Simulation summary

Ga2ScAlO6 in P4/mmm, tetragonal by DFT (PBE) -> E_form -1.48 eV atom⁻¹
GaP in R-3m, rhombohedral by DFT (LDA) -> volume 19.7 Å³/atom; vs measured: GaP (F-43m): volume 20.24 Å³/atom (diffraction)